crystal & space group & system & theory & remark & result & lab value \\
\hline
rock-salt HfC & Fm-3m, #225 & +1% (110) biaxial strain, out-of-plane dimension fixed & PET-MAD-S 1.6 (machine-learned potential) & - & energy relative to the unstrained cell 4.168 meV/atom; mean in-plane stress, positive in tension 5.261 GPa & - \\
Re₂Co₄TlGa & R-3m, #166 & - & DFT-PBEsol & not the ground state & density of states within about 0.2 eV of the Fermi level 1.032 states/eV per atom; spin polarisation near the Fermi level 4.69 %; largest spin moment on one atom 1.122 μB & - \\
marcasite-type OsP₂ & - & under uniaxial strain of +1.6% in the [010] direction & DFT (r2SCAN) & - & lowest optical phonon at the zone centre (negative if imaginary) 155.7 cm⁻¹ & - \\
W₂SeTe₃ & P3m1, #156 & (0001) biaxial strain, ε = -1.6% & rev-vdW-DF2 & - & mean in-plane stress, positive in tension -2.853 GPa & - \\
Na2SiO3 & Cmc21 & - & DFT-PBE & doubtful & hole mass (harmonic mean over directions) 3.284 m_e & - \\
2H-ScCuO₂ & - & (0001) biaxial strain, ε = +1.6% & GW (G₀W₀@PBE) & - & computed band gap 3.6 eV & unstrained ScCuO2 (phase not stated): band gap 3.5 eV \\
Pd₄FePt₃ & I4/mmm, #139 & - & DFT-PBEsol & - & magnetic moment 0.6 μB per atom & - \\
Sn₃Ge₃N₈ & P-6, #174 & - & DFT (r2SCAN) & - & computed smallest direct gap 1.163 eV & - \\
Cs2SnCdI6 & P4/m & +1.5% biaxial strain in the (100) plane & DFT-PBEsol & doubtful & electron effective mass 0.37 electron masses & - \\
Hf2CN & P4/mmm & - & DFT-PBEsol & - & lowest optical phonon at the zone centre (negative if imaginary) 158.3 cm⁻¹ & - \\
Hf₄C₃N & R-3m, #166 & (11-20) biaxial strain, ε = -2.4% & DFT-PBE & - & density of states within about 0.2 eV of the Fermi level 0.139 states/eV per atom & - \\
Ca₂ZnN₂ & I4/mmm, #139 & cell parameters taken from Sr₂ZnN₂ & hybrid DFT (HSE06) & - & computed smallest direct gap 1.809 eV & unstrained Ca2ZnN2 (crystalline Ca2ZnN2, I4/mmm): smallest direct gap 1.9 eV (powder) \\
KLaRuO₄ & I4mm, #107 & (001) biaxial strain, ε = +3% & DFT (r2SCAN) & - & density of states at the Fermi level 0.709 states/eV per atom; energy relative to the unstrained cell 22.11 meV/atom; mean in-plane stress, positive in tension 7.734 GPa & - \\
HfWN2 & P-6m2 & -1.2% biaxial strain in the (0001) plane & DFT-PBE & - & volume 11 Å³ per atom & - \\
BaPbZr₂O₆ & P4/mmm, #123 & - & PBE0@PBE & - & computed smallest direct gap 5.594 eV & - \\
Hf₃ZrO₈ & C2/m, #12 & (001) biaxial strain, ε = -1% & PET-OMAD-S+D3(BJ) (machine-learned potential) & - & energy relative to the unstrained cell 1.871 meV/atom; mean in-plane stress, positive in tension -2.706 GPa & - \\